Simulation summary

## tetragonal MgGa₂Se₄ (space group I4̄2m, No. 121), in the MgAl₂Se₄ lattice
GW (G0W0@HSE06) results
calculated band gap: 2.8 eV
expt.: unstrained MgGa2Se4 (defect chalcopyrite-like, tetragonal, I-4): band gap = 2.96 eV (powder, 300 K, UV-Vis-NIR diffuse reflectance)